Computed values

r²SCAN+D3(BJ) run on Au₂ScGaSe₄ (P3̄m1) (remark: without LO-TO splitting) finished: top optical phonon = 321 cm⁻¹
PET-OMat-S (machine-learned potential) run on Pt₂CoVSi₄ (Pm) finished: volume = 14.2 Å³ per atom
revTPSS run on Ca₂SnSb (Amm2) finished: density of states within about 0.2 eV of the Fermi level = 0.542 states/eV per atom, mean Fermi velocity = 4.939 10⁵ m/s
DFT-PBEsol run on rock salt TiN (Fm3̄m) finished: density of states within about 0.2 eV of the Fermi level = 0.403 states/eV per atom, mean Fermi velocity = 7.327 10⁵ m/s
LDA (VWN) run on K2NiF4-type Ba₂PbO₄, under 15 GPa finished: calculated smallest direct gap = 2.184 eV
WC run on hcp Ni (P63/mmc) finished: net moment = 0.63 μB per atom [measured: Ni (Fm-3m): saturation moment per atom 0.6 μB (bulk)]
DFT (r2SCAN) run on Sr2CaMoO6 (Fm-3m), at 4.5 GPa finished: calculated smallest direct gap = 2.475 eV [measured: Sr2CaMoO6 (P21/c) at ambient pressure: band gap 2.7 eV (powder, diffuse reflectance)]
rSCAN run on Sn5Si3 (Cm) (remark: doubtful: it includes the strain energy of another functional's geometry) finished: energy of formation = 0.16 eV per atom
DFT-PBE run on ordered Si₀.₅Ge₀.₂₅Sn₀.₂₅ (Pm), +4.5% equibiaxial strain in (010) finished: lowest optical phonon at the zone centre (negative if imaginary) = 51.80 cm⁻¹
vdW-DF-C09 run on RuPdNiSi₆ (P3m1) finished: density of states within about 0.2 eV of the Fermi level = 0.263 states/eV per atom
DFT-PBEsol run on Ti6AlSiC4 (P-6m2) finished: volume = 12.1 Å³ per atom
GFN1-xTB (tight binding) run on Pb4SSe2Te (R3m), +1% biaxial strain in the (0001) plane finished: energy relative to the unstrained cell = 1.221 meV/atom, mean in-plane stress, positive in tension = 0.736 GPa
GLLB-SC run on B3 AlAs finished: calculated smallest direct gap = 3.296 eV [measured: smallest direct gap 3.02 eV (zincblende, 300 K, earlier measurement quoted from literature)]
SevenNet-0 (machine-learned potential) run on SrGdCu₁₀ (P6/mmm) finished: energy of formation = -0.13 eV per atom
DFT-PBE run on Ba₃HfSn₂O₉ (P4/mmm) (remark: doubtful: it includes the strain energy of another functional's geometry) finished: energy of formation = -2.52 eV per atom
LDA (VWN) run on TaMo (Pm-3m), +3.6% shear strain between [001] and [110] finished: density of states within about 0.2 eV of the Fermi level = 0.579 states/eV per atom, mean Fermi velocity = 8.116 10⁵ m/s
DFT-PBEsol run on SnGe (P63/mmc) finished: energy of formation = 0.14 eV per atom
DFT-PBEsol run on Co₂OTe (P3m1) finished: lattice constant a = 3.419 Å, lattice constant c = 5.797 Å, density = 7.399 g/cm³, mean distance to the nearest neighbour = 2.007 Å, shortest distance from O to its first shell of neighbours = 1.826 Å, longest distance from O to its first shell of neighbours = 1.974 Å
DFT-PBEsol run on CdCl2 (Pnnm) finished: lowest optical phonon at the zone centre (negative if imaginary) = 53.24 cm⁻¹, mean electronic relative permittivity = 3.890, long-wavelength refractive index (mean over directions) = 1.972 [measured: CdCl2 (R-3m): refractive index 1.714 (at 589 nm, least principal value)]
DFT-PBE run on ZrMoN₂ (P6̄m2) finished: density of states within about 0.2 eV of the Fermi level = 0.514 states/eV per atom, mean Fermi velocity = 2.617 10⁵ m/s
DFT-PBEsol run on B2 CoFe, under 4.5 GPa finished: net moment = 2.24 μB per atom [measured: Fe0.5Co0.5 (Pm-3m) at ambient pressure: saturation moment per atom 2.42 μB (magnetization)]
DFT-PBEsol run on NiAs-type NiTe, +1% equibiaxial strain in (0001) finished: volume = 17.9 Å³ per atom [measured: unstrained NiTe (P63/mmc): volume 18.15 Å³/atom (diffraction)]
PET-OMat-S (machine-learned potential) run on Cd₃Mg₃SeTe₅ (Cm) finished: lowest optical phonon at the zone centre (negative if imaginary) = 27.68 cm⁻¹
PET-MAD-S 1.6 (machine-learned potential) run on NbW₂Ge₆ (C222) finished: lowest optical phonon at the zone centre (negative if imaginary) = 111.3 cm⁻¹